Q: What does PW91 give for cubic GeSnO3 (Pm-3m, No. 221) (remark: without LO-TO splitting)?
A: The top zone-centre optical mode is 725 cm^-1.

Q: What does PBEsol give for monoclinic Cu2In2S3Se (C2, No. 5) (-0.5% uniaxial strain along [010]) (remark: without LO-TO splitting)?
A: The top zone-centre optical mode is 312 cm^-1.

Q: What does Tersoff (force field) give for 4H-SiC (P63mc, No. 186) (-1.6% uniaxial strain along [0001]) (remark: without LO-TO splitting)?
A: The top zone-centre optical mode is 1004 cm^-1.
Measurements on unstrained SiC (3C (zinc blende), F-43m) find a highest zone-centre phonon of 797.5 cm⁻¹ (292 K, FTIR reflectance).

Q: What does MACE-MPA-0 (machine-learned potential) give for KLiTa2S6 (R3) (remark: without LO-TO splitting)?
A: The top zone-centre optical mode is 463 cm^-1.

Q: What does LDA give for MoSeTe (P-6m2) (-4.5% biaxial strain in the (0001) plane) (remark: without LO-TO splitting)?
A: The top zone-centre optical mode is 354 cm^-1.

Task: estimate the PBE result for cubic BaZrO3 (Pm-3m, No. 221) (+2.4% biaxial strain in the (110) plane, other dimensions held) (remark: without LO-TO splitting).
Answer: top zone-centre optical mode 433 cm^-1
In the lab, unstrained BaZrO3 (cubic perovskite, Pm-3m) shows a highest zone-centre phonon of 516 cm⁻¹ (single crystal, infrared reflectivity with Kramers-Kronig analysis).

Q: What does PBEsol give for orthorhombic KAuS (potassium gold sulfide) (Cmcm, No. 63) (-2.4% uniaxial strain along [001]) (remark: without LO-TO splitting)?
A: The top zone-centre optical mode is 332 cm^-1.

Task: estimate the PBE+D3 result for zinc blende GaSb (F-43m, No. 216) (remark: without LO-TO splitting).
Answer: top zone-centre optical mode 221 cm^-1
Measurements on GaSb (F-43m) find a highest zone-centre phonon of 226 cm⁻¹ (by Raman scattering, on a bulk sample).

Task: estimate the PBEsol result for trigonal CdAs2O6 (P-31m, No. 162) (+3% biaxial strain in the (0001) plane) (remark: without LO-TO splitting).
Answer: top zone-centre optical mode 699 cm^-1

Q: What does LDA give for hexagonal ZnTe (P63mc, No. 186) (remark: without LO-TO splitting)?
A: The top zone-centre optical mode is 198 cm^-1.
Experiment gives ZnTe (zinc blende, F-43m) a highest zone-centre phonon of 177 cm⁻¹ (single crystal, 300 K, off-resonance Raman).

Q: What does PBEsol give for rhombohedral ZnBi2SnO6 (zinc bismuth tin oxide) (R3, No. 146) (remark: without LO-TO splitting)?
A: The top zone-centre optical mode is 608 cm^-1.

Q: What does PBEsol give for a 2D slab of ZnGeI6 (remark: without LO-TO splitting)?
A: The top zone-centre optical mode is 188 cm^-1.

Task: estimate the LDA result for beta-Li3N (+2.25% biaxial strain in the (10-10) plane, other dimensions held) (remark: without LO-TO splitting).
Answer: top zone-centre optical mode 609 cm^-1

Task: estimate the PBE result for trigonal MgZnSe2 (magnesium zinc selenide) (P3m1, No. 156) (remark: without LO-TO splitting).
Answer: top zone-centre optical mode 313 cm^-1

Task: estimate the SevenNet-0 (machine-learned potential) result for tetragonal SrCaVO4 (strontium calcium vanadium oxide) (I4mm, No. 107) (remark: without LO-TO splitting).
Answer: top zone-centre optical mode 540 cm^-1

Q: What does PET-OMat-S (machine-learned potential) give for cubic SnHf5N8 (tin hafnium nitride) (F-43m, No. 216) (remark: without LO-TO splitting)?
A: The top zone-centre optical mode is 771 cm^-1.

Task: estimate the SevenNet-0 (machine-learned potential) result for tetragonal SnPb4Ge5 (tin lead germanide) (I-4m2, No. 119) (remark: without LO-TO splitting).
Answer: top zone-centre optical mode 181 cm^-1

Q: What does PBEsol give for tetragonal NaLiTa2O6 (sodium lithium tantalum oxide) (P4/mmm, No. 123) (remark: without LO-TO splitting)?
A: The top zone-centre optical mode is 952 cm^-1.

Q: What does MACE-MPA-0 (machine-learned potential) give for AsFeNi2O6 (R3) (remark: without LO-TO splitting)?
A: The top zone-centre optical mode is 658 cm^-1.

Task: estimate the SevenNet-0+D3(BJ) (machine-learned potential) result for MgSn5O6 (P4mm) (remark: without LO-TO splitting).
Answer: top zone-centre optical mode 590 cm^-1

Q: What does PBE give for orthorhombic TiSiO4 (Pmma, No. 51) (remark: without LO-TO splitting)?
A: The top zone-centre optical mode is 1128 cm^-1.

Q: What does PET-OMAD-S (machine-learned potential) give for trigonal Cd3Mg3S4Se2 (P3m1, No. 156) (remark: without LO-TO splitting)?
A: The top zone-centre optical mode is 374 cm^-1.

Q: What does MACE-MPA-0 (machine-learned potential) give for Cd3MgZn2O6 (P31m) (+1% uniaxial strain along [11-20]) (remark: without LO-TO splitting)?
A: The top zone-centre optical mode is 520 cm^-1.

Task: estimate the rVV10 result for hexagonal MoWTe4 (molybdenum tungsten telluride) (P-6m2, No. 187) (remark: without LO-TO splitting).
Answer: top zone-centre optical mode 271 cm^-1